First-principles data

PBE gives ordered ZnS0.8Se0.2 (R3m, #160) an effective mass of electrons of 0.15 mₑ. PBE gives Sn3Ge4Se4Te3 (R3m, #160) (remark: doubtful: the gap is so narrow that the bands may be inverted) an effective mass of electrons of 0.11 mₑ. LDA gives AuGaGeSe4 (I-4, #82) (remark: doubtful: it includes the strain energy of another functional's geometry) a formation energy per atom of -0.26 eV per atom. In experiments on TiO2 (I41/amd), the volume is 11.17 Å³/atom (diffraction). PBE gives anatase TiO2 (I41/amd) an atomic volume of 11.7 A^3/atom.